formula & symmetry & system & lab value & method & remark & longitudinal sound speed in the polycrystalline material [km s⁻¹] & transverse wave speed cT in a polycrystalline solid [km s⁻¹] & θD from elastic constants [K] \\
\hline
Co3Pd4Ni & Pmm2 & - & - & PBEsol & - & 5.293 & 2.519 & 361.6 \\
TiCo4Pt & F-43m & - & - & EAM (force field) & - & 5.378 & 2.662 & 382.5 \\
Ca8Cu & Fm-3m & - & - & PET-OMat-S (machine-learned potential) & - & 4.051 & 2.157 & 211.1 \\
IrCoZnGa & F-43m & - & - & PET-OMat-S (machine-learned potential) & - & 4.837 & 2.474 & 349.6 \\
MnCo2In & Fm-3m & on the lattice of MnCo2Al & - & HSE06 & doubtful & 5.457 & 3.060 & 426.4 \\
Sc2Hf2O7 & Fd-3m & - & - & SevenNet-l3i5 (machine-learned potential) & - & 6.333 & 3.451 & 498.2 \\
Mg2ZrTaN4 & Imma & ordered, space group Imma, 62% unlike pairs & - & PBEsol & - & 7.847 & 4.778 & 716.3 \\
KB6 & Pm-3m & - & - & PET-OMAD-S (machine-learned potential) & - & 10.38 & 6.538 & 975.6 \\
Al2Cu & I4/mmm & - & Al2Cu (I4/mcm): Debye temperature 402 K (single crystal, from elastic constants, pulse-echo-overlap elastic constants at 4.2 K) & PBEsol & - & 5.418 & 2.188 & 304.1 \\
Lu5TiZn6 & Immm & - & - & PBEsol & - & 3.761 & 2.073 & 256.9 \\
MgPt2 & Fd-3m & - & - & MACE-MPA-0 (machine-learned potential) & - & 4.068 & 1.980 & 256.2 \\
TiIrCoAl & F-43m & - & - & MACE-MPA-0 (machine-learned potential) & - & 5.547 & 2.641 & 369.9 \\
CaZn7O12 & Im-3 & - & - & PET-OMat-S (machine-learned potential) & - & 5.337 & 2.412 & 364.0 \\
Be3HgS4 & P-43m & constrained to the Be3HgSe4 lattice & - & SevenNet-0 (machine-learned potential) & - & 4.327 & 2.427 & 293.6 \\
MgYAu2 & Amm2 & - & - & PBEsol & - & 3.410 & 1.575 & 190.7 \\
Ca2ZnSn & Fm-3m & - & - & PBEsol & - & 4.279 & 2.603 & 290.4 \\
Ba3SnO5 & P-43m & - & - & PBEsol & doubtful: the cell is unstable against strain in DFT & 3.890 & 1.319 & 164.2 \\
Ta3Ni & Pm-3n & - & - & vdW-DF-cx & - & 4.819 & 2.591 & 341.3 \\
MnRuZn4 & Immm & - & - & r2SCAN & not the ground state & 5.247 & 2.937 & 406.5 \\
Fe2Pt3Ni7 & C2/m & - & - & r2SCAN & - & 5.307 & 2.863 & 414.1 \\
Ge4Te3Se & Pm-3m & - & - & PBEsol & - & 4.333 & 2.707 & 304.7 \\
Au3Ge & Pm-3m & - & - & PBEsol & - & 3.061 & 0.739 & 97.06 \\
Cu3Au-type HfIr3 & - & - & - & PET-OMat-S (machine-learned potential) & - & 4.883 & 2.790 & 369.5 \\
CaYSe2 & P4/mmm & - & - & PBEsol & - & 5.032 & 2.917 & 335.1 \\